1. rhombohedral silver aluminate (AgAlO2) (space group No. 166): PET-OMAD-S+D3(BJ) (machine-learned potential) volume 10.1 Å³/atom [expt.: AgAlO2 (P63/mmc): volume = 11.09 Å³/atom (diffraction)]
2. tetragonal Al3AsSb2 (space group No. 119): SCAN volume 27.1 Å³/atom
3. monoclinic Zn5CdO6 (space group No. 8): revPBE volume 13.2 Å³/atom
4. tetragonal Ag3IrTi4 (space group No. 123): MACE-MPA-0 (machine-learned potential) volume 16.9 Å³/atom
5. tetragonal SiSn (space group No. 119): GFN1-xTB (tight binding) volume 18.9 Å³/atom
6. tetragonal Al4La (space group No. 139): r2SCAN meta-GGA volume 21.1 Å³/atom
7. LaTaO4 (space group Cmc21), +2.4% biaxial strain in the (001) plane: PET-OMAD-S+D3(BJ) (machine-learned potential) volume 14.2 Å³/atom [expt.: unstrained LaTaO4 (Cmc21): volume = 13.63 Å³/atom (diffraction)]
8. tetragonal GST124 (GeSb2Te4) (space group No. 119): PET-OMAD-S (machine-learned potential) volume 30.6 Å³/atom
9. NaTl-type GaLi: r2SCAN meta-GGA volume 14.9 Å³/atom [expt.: volume = 14.54 Å³/atom (diffraction)]
10. hexagonal NiPdCo2 (space group No. 187): MACE-MPA-0 (machine-learned potential) volume 12.3 Å³/atom
11. hexagonal carbon dioxide (CO2) (space group No. 180): DFT (PBE) volume 8.2 Å³/atom [expt.: CO2 (Pa-3): volume = 14.82 Å³/atom (150 K, diffraction)]
12. trigonal Sc2Ge2Se2S3 (space group No. 156), +0.5% biaxial strain in the (0001) plane: r2SCAN+rVV10 volume 21.8 Å³/atom